Calculated properties

We ran r2SCAN on Na at the Ag position (NaAg) in Ag2 Al2 S3 Se1 [C2, #5] (1 of 8 replaced) and found that its calculated widest DOS gap near the Fermi level E_F is 2.382 eV and its calculated gap between the highest occupied and lowest unoccupied levels is 2.382 eV.
When Au1 P15 Zn8 [P1, #1] is calculated with N12-SX, the calculated widest DOS gap near the Fermi level E_F is 0.664 eV and the calculated gap between the highest occupied and lowest unoccupied levels is 0.664 eV.
When Rh substituting for Zr in ZrGeO4 [I41/a] (1 in 8) is calculated with LDA, the calculated widest DOS gap near the Fermi level E_F is 1.519 eV and the calculated gap between the highest occupied and lowest unoccupied levels is 0.000 eV.
When vanadium at the Hf position in Hf3 La2 O9 [I23, #197] (1 of 6 replaced) is calculated with HSE06 (remark: doubtful), the calculated widest DOS gap near the Fermi level E_F is 2.845 eV.
We ran optB88-vdW on As at the Te position (AsTe) (site 2 of 4) in Cd7 Se3 Te4 [P1, #1] (1 of 8 replaced) and found that its calculated widest DOS gap near the Fermi level E_F is 0.252 eV and its calculated gap between the highest occupied and lowest unoccupied levels is 0.000 eV.
When C at the Se position (CSe) in Cu2 Se4 Sn1 Zn1 [I-42m, #121] (1 of 16 replaced) is calculated with HSE06 (remark: doubtful: the run may have ended in a false, metastable or unconverged electronic or spin state), the calculated widest DOS gap near the Fermi level E_F is 0.263 eV and the calculated gap between the highest occupied and lowest unoccupied levels is 0.000 eV. Measurements on undoped Cu2 Se4 Sn1 Zn1 (kesterite, I-4) find a band gap of 1.0 eV (approximate value).
When NaLiSn2Br6 [R3] is calculated with mBEEF, the calculated widest DOS gap near the Fermi level E_F is 2.689 eV and the calculated gap between the highest occupied and lowest unoccupied levels is 2.689 eV.
We ran HSE06 on Te substituting for Ga in wurtzite GaP [P63mc] (1 in 18) (remark: doubtful: the moment doesn't fit the electron count, so bands are partly filled on this k-mesh) and found that its calculated widest DOS gap near the Fermi level E_F is 0.318 eV, its calculated gap between the highest occupied and lowest unoccupied levels is 0.000 eV, its net spin magnetization integrated over the cell is 0.750 Bohr magnetons and its largest on-site spin moment is 0.186 Bohr magnetons. In experiments on GaP (wurtzite, P63mc), the band gap is 2.13 eV (nanostructure, 4 K).
We ran HSE06 on Al8 As7 P1 [R3, #146] and found that its calculated widest DOS gap near the Fermi level E_F is 1.118 eV and its calculated gap between the highest occupied and lowest unoccupied levels is 1.118 eV.
We ran HSE06 on Te at the Se position (TeSe) (site 2 of 2) in Cd1 Cu2 S1 Se3 Sn1 [Cm, #8] (1 of 12 replaced) (remark: doubtful) and found that its calculated widest DOS gap near the Fermi level E_F is 0.772 eV.
When Be at the Zn position (BeZn) in Sb2 Sn1 Zn1 [I-42d, #122] (1 of 8 replaced) is calculated with HSE03, the calculated widest DOS gap near the Fermi level E_F is 0.489 eV and the calculated gap between the highest occupied and lowest unoccupied levels is 0.489 eV. In experiments on undoped Sb2 Sn1 Zn1 (chalcopyrite, I-42d), the band gap is 0.4 eV (298 K).
We ran HSE06 on Au substituting for Zn in ZnWO4 [P2/c] (1 in 4) (remark: doubtful) and found that its calculated widest DOS gap near the Fermi level E_F is 1.247 eV.